First-principles data

Calculations on Sr$_3$P$_2$H$_4$ (space group P2$_1$/m) with r²SCAN yield a volume per atom of 19.9 Å³ per atom.

Calculations on Ti$_3$Os$_4$Si (space group Im-3m) with r²SCAN yield a volume per atom of 14.1 Å³ per atom.

When TiNi3 (P63/mmc) is measured, the volume is 11.67 Å³/atom (diffraction). Calculations on TiNi$_3$ (space group R-3m) with r²SCAN yield a volume per atom of 11.4 Å³ per atom.

With r²SCAN, we obtain for Co$_3$RhIr$_2$ (space group P-62m) a volume per atom of 12.8 Å³ per atom.

Calculations on Cs$_2$PbC$_{14}$Bi$_6$ (space group P-6) with r2SCAN+rVV10 yield a volume per atom of 22.9 Å³ per atom.

Calculations on Cs$_{18}$O$_5$Te$_3$ (space group P2$_1$/m) with r²SCAN yield a volume per atom of 52.4 Å³ per atom.

With r²SCAN, we obtain for Hf3CO4 (space group R-3m) a volume per atom of 11.3 Å³ per atom.

Calculations on HfHg$_2$B (space group P-3m1) with r²SCAN yield a volume per atom of 17.5 Å³ per atom.

Calculations on Mg2HgZnTe4 (space group I-42m) with r2SCAN+rVV10 yield a volume per atom of 32.5 Å³ per atom.

Calculations on BaSi$_4$O$_9$ (space group P-6c2) with r²SCAN yield a volume per atom of 12.3 Å³ per atom.

With r2SCANh, we obtain for Ag$_{15}$AuGa$_8$B$_8$O$_{32}$ (space group I-4) a volume per atom of 11.2 Å³ per atom.

Calculations on Pb$_{31}$TeSe$_{32}$ (space group C2/m) with HSEsol yield a volume per atom of 28.5 Å³ per atom.

Calculations on MoZnGa2Al12Sb16 (space group I-42m) with r2SCAN+rVV10 yield a volume per atom of 29.1 Å³ per atom.

With r²SCAN, we obtain for Cu$_2$FeS$_3$ (space group Cc) a volume per atom of 17.8 Å³ per atom.

With r²SCAN, we obtain for LaCoGa (space group C2/m) a volume per atom of 20.0 Å³ per atom.

With r²SCAN, we obtain for RaSi$_5$PN$_9$ (space group Cc) a volume per atom of 11.9 Å³ per atom.